Simulation summary

Compound; Space group; Case; Theory; Remark; Highest optical phonon frequency at Γ [cm-1]; measured
YAlN2; P3m1; on the lattice of InAlN2; PET-OMAD-S (machine-learned potential); without LO-TO splitting; 782; -
Co6 Mn1 Ni1; #123; -; MACE-MPA-0 (machine-learned potential); without LO-TO splitting; 228; -
ordered Sn₀.₅Ge₀.₂₅Si₀.₂₅; #115; -; PET-MAD-S 1.6 (machine-learned potential); without LO-TO splitting; 324; -
Ba2 O6 Sc1 Ta1; #123; +1.5% biaxial strain in the (110) plane; DFT (PBE); without LO-TO splitting; 686; -
ordered In₀.₁₂₅Ga₀.₅Al₀.₃₇₅N; #8; -; SevenNet-0 (machine-learned potential); without LO-TO splitting; 720; -
KBBF (KBe₂BO₃F₂); -; -2.25% biaxial strain in the (0001) plane, other dimensions held; DFT (PBE); without LO-TO splitting; 1333; -
ordered HgSe₀.₅Te₀.₅; #115; -1.5% uniaxial strain along [001]; Stillinger-Weber (force field); without LO-TO splitting; 205; -
orthorhombic tridymite (SiO₂); #20; +1.2% uniaxial strain along [100]; DFT (PBE); without LO-TO splitting; 1221; unstrained SiO2 (P42/mnm): highest zone-centre phonon 966.2 cm⁻¹ (Raman)
Al2 Cu1 Ti1; #160; -; EAM (force field); without LO-TO splitting; 292; -
Au1 S2 Sb1; #166; -; PET-OMat-S (machine-learned potential); without LO-TO splitting; 218; -
Li2 O6 Sb1 Ta1; #12; -; PBE+U; without LO-TO splitting; 756; -
ordered W₀.₅Mo₀.₅Te₂; #187; at 3 GPa; r2SCAN+rVV10; without LO-TO splitting; 296; -
Cd1 Na1 Sb1; #129; -; PET-OMAD-S (machine-learned potential); without LO-TO splitting; 152; -
zinc-blende CuBr; -; +0.8% uniaxial strain along [110]; DFT (PBEsol); without LO-TO splitting; 145; unstrained CuBr (F-43m): highest zone-centre phonon 138 cm⁻¹ (single crystal, 80 K, Raman)
Co3 Rh1; #221; -; PET-OMat-S (machine-learned potential); without LO-TO splitting; 220; -
In2GaAsSb2; Imm2; +1.2% biaxial strain in the (010) plane; DFT (PBEsol); without LO-TO splitting; 215; -
rock-salt TaC; -; -; DFT-LDA; without LO-TO splitting; 569; -
Cd1 Na3; #225; -; PET-OMat-S (machine-learned potential); without LO-TO splitting; 136; -
Cd1 S1 Sn1 Te1; #160; on the lattice of PbCdSTe; DFT (PBE); without LO-TO splitting; 159; -
ordered IrSi₀.₂₅Ge₀.₇₅; #6; -; PET-OMat-S (machine-learned potential); without LO-TO splitting; 368; -
glaserite-type K₁.₅Na₀.₅CrO₄; -; +1% uniaxial strain along [0001]; DFT (PBEsol); without LO-TO splitting; 983; unstrained K1.5Na0.5CrO4 (P-3m1): highest zone-centre phonon 943.5 cm⁻¹ (powder, 297 K, infrared absorption)
Ge1 S1; #160; -; DFT-LDA; without LO-TO splitting; 155; -
alpha-quartz GeO₂; #154; -; DFT (PBE); without LO-TO splitting; 882; highest zone-centre phonon 960 cm⁻¹ (Raman)
B1 Fe1 Pt1; #69; -; MACE-MPA-0 (machine-learned potential); without LO-TO splitting; 515; -
Ca1 Cd1 Cl4; -; sheet, +3% uniaxial strain in its plane, at right angles to a shortest lattice vector, other dimensions held; PET-OMat-S (machine-learned potential); without LO-TO splitting; 256; -
Cu2CN2; I4/mmm; -1.5% biaxial strain in the (100) plane; r2SCAN meta-GGA; without LO-TO splitting; 2010; -
O2 Zr1; #137; -; DFT (PBEsol); without LO-TO splitting; 641; highest zone-centre phonon 648 cm⁻¹ (tetragonal, powder, Raman spectroscopy)
Ca1 P2 Pd2; #139; +3% biaxial strain in the (001) plane, other dimensions held; DFT (PBEsol); without LO-TO splitting; 391; -
Al2CS; R3m; +2% uniaxial strain along [11-20], other dimensions held; PET-OMAD-S (machine-learned potential); without LO-TO splitting; 717; -
Y2ScInN4; I4/mmm; -2% biaxial strain in the (110) plane; DFT (PBE); without LO-TO splitting; 552; -
ordered Mg₀.₇₅Cd₀.₂₅O; #221; +2% biaxial strain in the (110) plane; DFT (PBEsol); without LO-TO splitting; 557; -
Cl8 Sc1 Ta1; #3; +1% biaxial strain in the (001) plane; PBE+D3(BJ); without LO-TO splitting; 405; -